Within PBE, AgICl8 (C2/c) is found to have an E_f of -0.21 eV atom⁻¹. Ba2ThO4 (C2/m) was studied in r²SCAN, where its crystal density equals 6.72 g/cm^3, its energy relative to competing phases equals 65 meV atom⁻¹ and its cohesive energy equals 6.37 eV atom⁻¹. Lu3SeSF5 (R3m) was studied in HSE06, where its theoretical Eg equals 3.01 eV. KH2F3 (P3121) was studied in r2SCAN+rVV10, where its E_f equals -2.19 eV atom⁻¹. In the lab, KH2F3 (phase not stated) shows a formation enthalpy of -296.7 kcal/mol, or -2.144 eV/atom (298 K). Within RPBE, Ta3C2N (P63/mmc) (compare: mixture) is found to have a volume calculated with the RPBE functional of 11.27 Å^3/atom and an energy of formation E_f at the RPBE level of -0.680 eV atom⁻¹. SbAs3Se6 (Pm) was studied in HSE06, where its theoretical minimum direct band gap equals 0.58 eV. Within r2SCAN+rVV10, Li2MgPd3In2 (R3m) is found to have a net magnetic moment μ of 0.00 μB per atom. LiSc2Mg2Ti2C (R-3m) was studied in r²SCAN, where its net magnetic moment μ equals 0.20 μB per atom. Within PBE, CrPS (P213) is found to have an E_f of -0.44 eV atom⁻¹. chromous chloride (Immm) was studied in r2SCAN+U+rVV10, where its net magnetic moment μ equals 0.00 μB per atom. Zr2Nb3N6 (Cm) was studied in r²SCAN, where its theoretical Eg equals 0.00 eV. Within r²SCAN, Y3NiGa3Si2 (P-62m) is found to have a net magnetic moment μ of 0.00 μB per atom. Within r²SCAN, Zr2MnFe3 (R-3m) is found to have a crystal density of 7.41 g/cm^3, an energy relative to competing phases of 5 meV atom⁻¹, a cohesive energy of 4.95 eV atom⁻¹ and a total density of states (TDOS) at EF of 0.34 per eV per atom. Within r²SCAN, NaNbB3H (Cmcm) is found to have an average volume per atom of 11.3 Å^3/atom. Within r²SCAN, Sr2Zn2SnN4 (R-3m) is found to have an average volume per atom of 13.9 Å^3/atom. BaGe2P2 (P42mc) was studied in r²SCAN, where its crystal density equals 4.57 g/cm^3, its energy relative to competing phases equals -21 meV atom⁻¹ and its cohesive energy equals 3.94 eV atom⁻¹. Measurements on it find a density of 4.6 g/cm³ (single crystal, measured density). Within r²SCAN, NaPt2As2 (P21/m) is found to have an E_f of -0.44 eV atom⁻¹. RbNbMo2Te3 (P21/m) was studied in PBE, where its E_f equals -0.51 eV atom⁻¹. Within PBE, magnesium chromate(VI) (Cmcm) is found to have an average volume per atom of 12.7 Å^3/atom. When MgCrO4 (Cmcm) is measured, the volume is 11.78 Å³/atom (diffraction). Within r2SCAN+rVV10, SrEu(CO3)2 (P3m1) is found to have a theoretical Eg of 0.61 eV. Within r2SCAN+U, TlVF4 (P21/m) is found to have an E_f of -2.81 eV atom⁻¹. Within r²SCAN, EuCO2Cl (C2/m) is found to have a largest local moment of 6.66 Bohr magnetons, a Js of 1.05 T and a ferromagnetic stabilization energy relative to the lowest competing magnetic order of 3 meV per magnetic atom. Ni5SbO8 (Immm) was studied in r2SCAN+U (remark: the magnetic order is undecided), where its net magnetic moment μ equals 0.07 μB per atom. Within evGW0, Rb5(AsO4)(ClO4)2 (R3m) is found to have a theoretical Eg of 6.85 eV. anti-Ruddlesden-Popper Ca4Sb2O (I4/mmm) was studied in r2SCAN+rVV10, where its average volume per atom equals 25.2 Å^3/atom. Measurements on it find a volume of 25.53 Å³/atom (diffraction). Within PET-OMAD, copper(I) aluminate (R-3m) is found to have a temperature derivative of pressure at constant volume and 300 K from a machine-learned interatomic potential of 3.51 MPa/K. AgMnCl3 (P6322) was studied in a study of an altermagnet's splitting in HSE06 (with r2SCAN+rVV10's k-mesh correction) (remark: from a coarse k-mesh), where its mean AM spin splitting at the HSE06 level equals 0.056 eV. Within HSEsol, Tl2SbCl5 (C2) is found to have an E_f of -0.97 eV atom⁻¹. Within r²SCAN, La2Fe17 (R-3m) is found to have an E_f of 0.08 eV atom⁻¹. KNiH3 (Pm-3m) was studied in r2SCAN+rVV10, where its crystal density equals 3.48 g/cm^3, its energy relative to competing phases equals 130 meV atom⁻¹ and its cohesive energy equals 2.69 eV atom⁻¹. KSc(SO4)2 (C2/m) was studied in r²SCAN, where its crystal density equals 2.58 g/cm^3, its energy relative to competing phases equals -22 meV atom⁻¹ and its cohesive energy equals 5.00 eV atom⁻¹. Measurements on it find a density of 2.58 g/cm³ (monoclinic, KFe(SO4)2 type, X-ray density). BaHfS3 (Pnma) was studied in r2SCAN+rVV10, where its E_f equals -2.16 eV atom⁻¹.